First-principles data

Crystal  Symmetry  System  expt.  Theory  Remark  Result
Al4BaSe7  #7  -  -  r2SCANh  -  theoretical band gap 3.5 eV
LuSi  #63  -  -  BLYP  -  volume 21 Å³/atom
hexagonal LaBr3  #176  structure from r2SCAN with the rVV10 vdW correction  band gap 5.3 eV  LAK  -  theoretical least direct gap 3.88 eV
titanite (TiCaSiO5)  #15  -  volume 11.45 Å³/atom (diffraction)  DFT-HSE06  -  volume 12 Å³/atom
spinel Cr2FeS4  -  -  saturation moment per atom 0.214 μB (spinel)  OFR2  -  magnetic moment 0.3 μB/atom
tetragonal Pb2CsBr5  #140  -  optical gap 3.8 eV (powder, diffuse reflectance onset)  B3LYP  -  theoretical band gap 4.3 eV
tetragonal FeTe  P4/nmm  -  -  DFT-r2SCAN  -  formation energy -0.1 eV/atom
Hg3Cs2S4  #72  -  band gap 2.81 eV (direct)  HSEsol  -  theoretical least direct gap 2.78 eV
cubic perovskite NbKO3  -  -  C11 255 GPa (cubic perovskite), C12 80 GPa (cubic, high-temperature cubic phase)  LAK  -  isotropic shear modulus 122 GPa; isotropic Young's modulus 302 GPa; isotropic Poisson's ratio 0.236; elastic constant C11 408 GPa; elastic constant C12 81.7 GPa; elastic constant C13 81.7 GPa
RbH3Se2O6  #19  -  optical gap 4.84 eV (single crystal, 293 K, optical absorption edge)  r2SCAN0  -  theoretical band gap 6.8 eV
griceite (LiF)  -  -  a = 4.03 Å (298 K, x-ray diffraction)  revPBE  -  lattice constant a 4.144 Å
Cs2HfF6  P-3m1  -  volume 19.65 Å³/atom (diffraction)  r2SCAN-L  -  volume 20 Å³/atom
NaCl-type BaSe  -  -  highest zone-centre phonon 100 cm⁻¹ (infrared reflection TO mode)  PBE+D3  without LO-TO splitting  highest zone-center phonon 108 cm-1
chalcopyrite AlCuS2  #122  -  a = 5.323, c = 10.44 Å (chalcopyrite, 298 K)  BLYP  -  lattice constant a 5.436 Å; lattice constant c 10.689 Å
Pb7O7BBr3  #15  -  -  DFT-r2SCAN  -  theoretical band gap 2.3 eV
CoP  Pnma  -  -  revTPSS  -  magnetic moment 0.0 μB/atom
Co3Lu  #166  -  a = 4.955, c = 24.101 Å (PuNi3 type, X-ray diffraction)  AM05  -  lattice constant a 4.844 Å; lattice constant c 23.737 Å
BiPbO2Cl  #63  -  a = 5.627, b = 12.425, c = 5.575 Å (diffraction, on the paper's own axes)  RPBE  -  lattice constant a 5.802 Å; lattice constant b 13.178 Å; lattice constant c 5.724 Å
VCo3  P63/mmc  -  VCo3 (P6/mmm): volume 11.21 Å³/atom (diffraction)  vdW-DF2  -  volume 12 Å³/atom
Mn3O4  I41/amd  -  bulk modulus 137.4 GPa  DFT-PBE  -  bulk modulus 117 GPa
iron pyrite (FeS2)  -  based on the r2SCAN crystal structure  refractive index 2.6 (at 550 nm)  DFT-HSE06  on the structure from r²SCAN, of the electrons alone, at long wavelengths  refractive index 3.16; birefringence 0.000
sinoite (Si2ON2)  -  -  volume 11.82 Å³/atom (diffraction)  r2SCAN+D4  -  volume 12 Å³/atom
Eu2O6S  #15  -  -  r2SCAN+D4  -  lattice constant a 13.808 Å; lattice constant b 4.169 Å; lattice constant c 8.083 Å; cell angle β 107.40 degrees
rock-salt SrO  Fm-3m  -  formation enthalpy -592 kJ/mol (NaCl type, 298 K)  BEEF-vdW, with its ensemble's spread  -  formation energy -2.8 eV/atom
CdI2-type TiCl2  -  -  -  optB86b-vdW  -  volume 20 Å³/atom
rock-salt VN  -  -  -  revPBE  -  spin moment of V 0.48 μB
zinc-blende CuCl  F-43m  -  volume 19.90 Å³/atom (diffraction)  LAK  -  volume 20 Å³/atom
NaCl-type YbS  -  -  formation enthalpy -97.9 kcal/mol, or -2.12 eV/atom (298 K)  revTPSS  -  formation energy -2.3 eV/atom
monoclinic Ga2S3  Cc  -  Ga2S3 (γ, F-43m): zone-centre LO phonon 10.8 THz (298 K, infrared reflectivity)  PBE0  the highest of several in any direction  LO phonon at Γ 439 cm⁻¹
chalcopyrite InAgSe2  -  -  a = 6.102, c = 11.69 Å (chalcopyrite, 298 K)  DFT-r2SCAN  -  lattice constant a 6.156 Å; lattice constant c 11.858 Å
C15 ZrCo2  Fd-3m  -  -  DFT-r2SCAN  -  cohesive energy 5.26 eV per atom
matlockite-type BiOCl  -  -  smallest direct gap 3.5 eV (298 K, optical absorption)  B3LYP  it relaxed far from the starting structure  theoretical least direct gap 4.72 eV